Computed values

| formula | symmetry | case | functional | remark | result | expt. |
|---|---|---|---|---|---|---|
| trigonal titanium bismuth nitride (Ti6Bi2N) | #164 | neutral interstitial O atom (O_i), 27-atom cell, chemical potentials of the pure elements | MACE-MPA-0 (machine-learned potential) | - | formation energy -3.99 eV | - |
| orthorhombic indium gallium aluminum arsenide (InGa2AlAs4) | #25 | - | HSE06 | - | calculated widest gap near the Fermi level 1.310 eV; calculated gap between filled and empty levels 1.310 eV | - |
| orthorhombic intermetallic Mg2PtPd3 | #65 | - | SCAN+rVV10 | - | density of states within about 0.4 eV of the Fermi level 0.489 states/eV per atom | - |
| orthorhombic Ga2BAs2Sb | #44 | - | r2SCAN+D3(BJ)+SOC | - | mean electron effective mass 0.18 electron masses | - |
| orthorhombic intermetallic ScTi3 | #63 | - | r2SCAN | - | lattice constant a 6.085 Å; lattice constant b 10.51 Å; lattice constant c 4.707 Å; density 4.161 g/cm³; mean distance to the nearest neighbour 2.926 Å; shortest distance between two atoms 2.914 Å | - |
| perovskite CsCaH3 | - | - | HSEsol | - | Poisson's ratio (Hill average) 0.175; longitudinal speed of sound in a polycrystal 4.197 km/s; transverse speed of sound in a polycrystal 2.635 km/s; elastic Debye temperature 324.5 K | - |
| rhombohedral intermetallic Sc4Pd2NiZn | #166 | (11-20)-oriented surface, 11.5 Å thick film | PBEsol | - | work function 3.57 eV | - |
| rhombohedral Y8GeP3Te4 | #166 | Br substitutional on Te (Br_Te) (site 1 of 2), 1 in every 8 substituted | r2SCAN | - | lattice constant a 8.285 Å; lattice constant c 21.18 Å; mean distance from the doped site to its 6 nearest neighbours 3.157 Å; change in volume per atom -0.530 % | - |
| cubic intermetallic MgHfPtPd | #216 | (110)-oriented surface, 9.1 Å thick film | HISS | - | work function 4.13 eV | - |
| tetragonal niobium telluride (Nb5Te4) | #87 | La substitutional on Nb (La_Nb) (12-fold site), 1 in every 15 substituted | rev-vdW-DF2 | doubtful: it includes the strain energy of another functional's geometry | substitution energy 1.29 eV | - |
| tetragonal mercury zinc selenide (HgZnSe2) | #122 | (110)-oriented surface, 8.3 Å thick film | HSE06 | - | calculated band gap 1.92 eV | - |
| cubic strontium titanium osmium oxide (Sr2TiOsO6) | #225 | N substitutional on O (N_O), 1 in every 18 substituted | HSE06 | doubtful: the cell isn't fully relaxed | substitution energy 2.59 eV | - |
| triclinic Cu4Ge2Se5S | #1 | - | r2SCAN | - | density 5.454 g/cm³; mean distance to the nearest neighbour 2.347 Å; lattice constant a 6.729 Å; lattice constant b 6.752 Å; lattice constant c 6.757 Å; mean distance from Se to its 4 nearest neighbours 2.402 Å | - |
| rhombohedral Cu6SeS3Cl4 | #146 | - | PBEsol+DMFT | - | largest lasting moment of a d shell in the paramagnet 0.045 μB; largest instantaneous moment of a d shell 0.512 μB; mass enhancement of the quasiparticles 1.033 | - |
| Li2PdBr6 | P-31m | - | SevenNet-l3i5+D3(BJ) (machine-learned potential) | - | lowest optical phonon at the zone centre (negative if imaginary) 51.29 cm⁻¹ | - |
| BaAg2Bi2 | P4/nmm | (100) surface, 4.9 Å film | r2SCAN+SOC | doubtful: it includes the strain energy of another functional's geometry | surface energy 0.52 J/m² | - |
| tetragonal lanthanum indium germanide (La3In4Ge) | #140 | - | r2SCAN | doubtful: the cell's symmetry or starting geometry may have kept it from a lower structure | density of states within about 0.4 eV of the Fermi level 0.613 states/eV per atom | - |
| monoclinic Ga5SnP2As2Sb2 | #8 | large pair separation | MACE-MPA-0 (machine-learned potential) | - | interaction energy of the pair (negative for attraction) 0.134 eV | - |
| rhombohedral intermetallic Ca3La2 | #166 | neutral interstitial H atom (H_i), 35-atom supercell, Ca-rich conditions | HSE06 | doubtful: it includes the strain energy of another functional's geometry | formation energy -0.70 eV | - |
| monoclinic hafnium vanadium oxide (Hf3VO8) | #12 | - | r2SCAN+D3(BJ) | - | largest spin moment on one atom 0.883 μB | - |
| tetragonal calcium gold silicide (CaAu2Si2) | #139 | (100)-oriented surface, 8.6 Å thick film | HSE06 | doubtful: it includes the strain energy of another functional's geometry | surface energy 0.96 J/m² | - |
| monoclinic scandium aluminum nitride (ScAl4N5) | #8 | neutral missing Al atom (v_Al) (site 1 of 4), 50-atom simulation cell | HSE06 | doubtful | calculated widest gap near the Fermi level 1.529 eV | Al0.8Sc0.2N (alloy, P63mc): band gap 5.0 eV (film, absorption edge from spectroscopic ellipsometry) |
| tetragonal intermetallic Ni4Ag3 | #139 | - | r2SCAN | - | volume 13.4 Å³ per atom | - |
| orthorhombic sodium thallium iodide (Na4TlI5) | #71 | (010)-oriented surface, 13.2 Å thick film | HSE06 | - | calculated smallest direct gap 4.225 eV | - |
| Ba2OHI | - | (100)-oriented film, about 12 Å thick, orientation given in the ordered crystal's axes, with calcium in place of the outermost barium | sX-LDA | - | electron affinity 1.94 eV | - |
| tetragonal intermetallic Ca3MgAg2 | #123 | (101)-oriented surface, 10.4 Å thick film | vdW-DF-cx | - | density of states within about 0.2 eV of the Fermi level 0.719 states/eV per atom | - |
| tetragonal intermetallic MgAgCu2 | #119 | neutral Cu antisite on the Ag site (Cu_Ag), 32-atom cell, chemical potentials of the pure elements | PET-OMat-S (machine-learned potential) | - | formation energy 0.07 eV | - |
| tetragonal intermetallic Sc4TiAl3 | #123 | neutral missing Sc atom (v_Sc), 32-atom cell, chemical potentials of the pure elements | HSE06 | doubtful: it includes the strain energy of another functional's geometry | formation energy 2.48 eV | - |
| tetragonal Ga2S2Te | #109 | P substitutional on S (P_S), 1 in every 12 substituted | HSE06 | - | calculated gap between filled and empty levels 0.000 eV | - |
| MgCdS2 | Pmc21 | (010) surface, 14.1 Å film | HSE06 | - | calculated smallest direct gap 3.292 eV | - |
| tetragonal intermetallic Hg2Mo2NiIr3 | #107 | - | PBEsol | - | bulk modulus 224 GPa | - |
| trigonal MgCdSSe | #156 | (11-20)-oriented surface, 4.2 Å thick film | mBEEF | - | electron affinity 3.46 eV | - |